According to DFT-r2SCAN, YSc2N3 [I4/mmm, No. 139] ((001) biaxial strain, ε = +1.6%) has an atomic volume of 12.9 Å3/atom. According to DFT (LDA), CuIn2GeO6 [P-6m2] (-3% biaxial strain in the (11-20) plane) has an electronic DOS in a window of about ±0.2 eV centered on the Fermi energy of 0.155 states/eV per atom and a half-trace of the in-plane stress tensor (compression negative) of -2.010 GPa. According to DFT-PBE, AlCu [P4/mmm, No. 123] (+2% (110) biaxial strain, out-of-plane dimension fixed) (remark: without LO-TO splitting) has an ω_max(Γ) of 227 cm^-1. At the DFT-PBEsol level, hcp Ni ((11-20) biaxial strain, ε = -2.4%) shows a strain perpendicular to the (11-20) plane of 2.698 %. At the revPBE level, InBeAs [P63/mmc, No. 194] shows an electronic DOS in a window of about ±0.2 eV centered on the Fermi energy of 0.228 states/eV per atom. According to DFT-PBE, MgGeAs2 [Pna21, No. 33] has a bulk modulus of 52 GPa. According to DFT-PBEsol, Al2Rh [P4/mmm, No. 123] has a theoretical density of 5.239 g/cm^3, an average nearest-neighbour interatomic distance of 2.530 angstrom, a cell parameter a of 4.229 angstrom, a c of 2.780 angstrom and a ⟨dNN⟩ (Rh site, 10-fold coordination) of 2.580 angstrom. According to DFT-r2SCAN, In6AlPAs6 [Cm] (-1% biaxial strain in the (010) plane) has a longest As bond length in the first coordination shell of 2.634 angstrom and a strain perpendicular to the (010) plane of 0.691 %. At the DFT-r2SCAN level, TiSiN2O [Cc, No. 9] (ε_[001] = +0.5%, uniaxial) shows a computed smallest valence-to-conduction band gap at the same k-point of 2.830 eV. At the HSE06@PBE level, SrPbZr2O6 [Pmm2, No. 25] (ε_[010] = -1.2%, uniaxial) (remark: doubtful: the step to a band edge, which was taken from another method's bands, may not hold here) shows a computed energy band gap of 4.80 eV. At the MACE-MPA-0 (machine-learned potential) level, TiW [Cmmm, No. 65] ((010) biaxial strain, ε = +0.8%) (remark: without LO-TO splitting) shows an ω_max(Γ) of 214 cm^-1. At the DFT (LDA) level, ordered Hf0.5Ti0.5Si [Cmmm, No. 65] (remark: doubtful) shows an average Fermi velocity of 3.724 10⁵ m/s. According to PBE+D3(BJ), WMoSe2Te2 [P-6m2] (-2.25% biaxial strain in the (0001) plane) has a cell parameter a of 3.311 angstrom, a c of 13.34 angstrom, a theoretical density of 9.086 g/cm^3, an average nearest-neighbour interatomic distance of 2.618 angstrom, a d_min(W–first shell) of 2.700 angstrom and a longest W bond length in the first coordination shell of 2.700 angstrom. According to PBE0@PBE, NaCl-type BaS has a computed energy band gap of 3.81 eV. In the lab, it shows a band gap of 3.78 eV (rock salt, indirect). According to MS2, Sc2BiAlO6 [R3, No. 146] has a CBM effective mass of 0.87 m_0. At the CHGNet 0.3.0 (machine-learned potential) level, hexagonal-diamond Ge [P63/mmc, No. 194] shows a bulk modulus of 50 GPa. In experiments on Ge (Fd-3m), the bulk modulus is 77 GPa (experimental reference value). According to PET-OMat-S (machine-learned potential), alpha-cristobalite SiO2 [P43212] (+2% uniaxial strain along [110]) has an atomic volume of 15.7 Å3/atom. When unstrained SiO2 (P41212) is measured, the volume is 14.40 Å³/atom (338 K, diffraction). According to DFT (LDA), ZrTi3O8 [P1] (-0.5% biaxial strain in the (001) plane) has an atomic volume of 11.7 Å3/atom. At the DFT-PBEsol level, TaVSe5 [I4mm, No. 107] (pressurized to 2 GPa) shows an atomic volume of 34.5 Å3/atom. At the PET-OMat-S+D3(BJ) (machine-learned potential) level, Al2NP [R3m, No. 160] ([0001] axis strained by -2.25%, remaining dimensions unchanged) shows a lowest optical-branch frequency at the BZ center (negative for an imaginary mode) of 146.2 cm^-1. According to SCAN, V6SiAs [Pm-3, No. 200] (ε_[001] = -1%, uniaxial) has an electronic DOS in a window of about ±0.2 eV centered on the Fermi energy of 0.970 states/eV per atom. According to DFT-PBE, Au2CuInSn4 [Pmn21, No. 31] has an electronic DOS in a window of about ±0.4 eV centered on the Fermi energy of 0.391 states/eV per atom. According to DFT-PBEsol, 2H-ZnSe has a bulk modulus of 65 GPa. Measurements on ZnSe (zincblende, F-43m) find a bulk modulus of 62 GPa (ultrasonic). At the DFT-PBE level, FeMo [Pm-3m] shows a magnetization M of 0.96 Bohr magnetons per atom.